First-principles data

We ran r2SCAN meta-GGA on Nb4 O1 Ti2 (C2/m, no. 12) and found that its volume is 15.6 Å^3/atom.
When Al1 O6 Ta2 (P4₂/mnm, no. 136) is calculated with r2SCAN+rVV10, the volume is 10.6 Å^3/atom.
When B2 O3 (Cmcm, no. 63) is calculated with r2SCAN meta-GGA, the volume is 10.0 Å^3/atom. Experiment gives B2 O3 (P3121) a volume of 9.05 Å³/atom (diffraction).
We ran r2SCAN meta-GGA on epsilon-Cu3Sb (Pmmn) and found that its volume is 14.6 Å^3/atom.
When Co3 Ge3 Rh1 Sn3 Te6 (R3̄, no. 148) is calculated with r2SCAN meta-GGA, the volume is 22.9 Å^3/atom.
We ran r2SCAN meta-GGA on Ca1 N4 P2 (P2₁, no. 4) and found that its volume is 11.5 Å^3/atom.
When MnSiP5 (P1) is calculated with DFT (PBEsol), the volume is 14.8 Å^3/atom.
When In2 Pt3 Se2 (R3̄m, no. 166) is calculated with r2SCAN meta-GGA, the volume is 20.0 Å^3/atom.
We ran r2SCAN meta-GGA on Cu1 Ge1 Ru4 V2 (P4/mmm, no. 123) and found that its volume is 13.1 Å^3/atom.
When As2 Hg4 I4 Zn1 (I4̄, no. 82) is calculated with r2SCAN+rVV10, the volume is 34.1 Å^3/atom.
When Hg1 Sc2 Se4 (Fd3̄m, no. 227) is calculated with r2SCAN meta-GGA, the volume is 25.8 Å^3/atom.
When Be13 Cu2 Te14 (P222₁, no. 17) is calculated with r2SCAN+rVV10, the volume is 22.0 Å^3/atom.